{"compound": "Rb2LiHoF6", "space_group": "Fm-3m", "method": "PBEsol", "largest spin moment on one atom [μB]": 3.855}
{"compound": "RuF2Cl2", "space_group": "Cmmm", "system": "on the lattice of RuF2Br2", "method": "rVV10+SOC", "largest spin moment on one atom [μB]": 1.493, "largest orbital moment on one atom, in size [μB]": 0.034}
{"compound": "NiPtF6", "space_group": "R-3", "method": "HISS", "largest spin moment on one atom [μB]": 1.806}
{"compound": "CsOsF6", "space_group": "R-3m", "method": "OFR2", "largest spin moment on one atom [μB]": 2.154}
{"compound": "Ba3MnO4", "space_group": "R-3c", "method": "TASK", "largest spin moment on one atom [μB]": 4.168}
{"compound": "Tl2RhF6", "space_group": "Fm-3m", "system": "-3% uniaxial strain along [110]", "method": "HSE06", "largest spin moment on one atom [μB]": 0.763}
{"compound": "BaSrLaRuO6", "space_group": "F-43m", "method": "r2SCAN+rVV10", "remark": "not the ground state", "largest spin moment on one atom [μB]": 1.814}
{"compound": "Mn2CoAl", "space_group": "F-43m", "system": "+1.5% biaxial strain in the (110) plane", "method": "SCAN", "largest spin moment on one atom [μB]": 3.613}
{"compound": "CoMn2VO6", "space_group": "R3", "method": "r2SCAN", "largest spin moment on one atom [μB]": 3.988}
{"compound": "MnTiF6", "space_group": "Fm-3m", "system": "-0.5% biaxial strain in the (111) plane", "method": "PBEsol+SOC", "largest spin moment on one atom [μB]": 4.515, "largest orbital moment on one atom, in size [μB]": 0.001}
{"compound": "Gd3SbO3", "space_group": "C2/m", "system": "at 10 GPa", "method": "PBEsol", "remark": "not the ground state", "largest spin moment on one atom [μB]": 6.817}
{"compound": "BaAuNiF6", "space_group": "C2", "method": "PBEsol", "largest spin moment on one atom [μB]": 1.556}
{"compound": "Ba2MnWO6", "space_group": "Fm-3m", "system": "at 10 GPa", "observed": "Ba2MnWO6 (Fm-3m): ordered moment 4.5 μB (for Mn, give or take 0.1, at 2 K, by neutron diffraction, on a powder)", "method": "r2SCAN-L", "largest spin moment on one atom [μB]": 4.399}
{"compound": "Mn2GeSe4", "space_group": "I-42m", "system": "-2.4% uniaxial strain along [001], other dimensions held", "method": "LDA", "largest spin moment on one atom [μB]": 3.650, "magnetocrystalline anisotropy (positive for an easy axis) [meV/atom]": -0.128, "magnetocrystalline anisotropy per volume (positive for an easy axis) [MJ/m³]": -0.878, "orbital moment of the most magnetic element [μB]": 0.024}
{"compound": "Pr2O2S", "space_group": "P-3m1", "method": "r2SCAN+D4", "largest spin moment on one atom [μB]": 1.846}
{"compound": "GdTe2", "space_group": "P4/nmm", "method": "N12-SX", "largest spin moment on one atom [μB]": 6.877}